Calculated properties

Crystal, Space group, Case, observed, Method, Cell volume per atom [Å³/atom]
magnesium zirconium nitride (MgZrN₂), I4₁/amd, "biaxial ε_∥ = -2%, (001) plane", -, r2SCAN, 11.2
alpha-Sn, -, -, volume = 34.19 Å³/atom (diffraction), rSCAN, 35.5
ordered SrAg₃Al₀.₅Ga₁.₅, P6̄m2, -, -, MACE-MPA-0 (machine-learned potential), 21.6
PdAl, P213, -, -, HSE12s, 14.3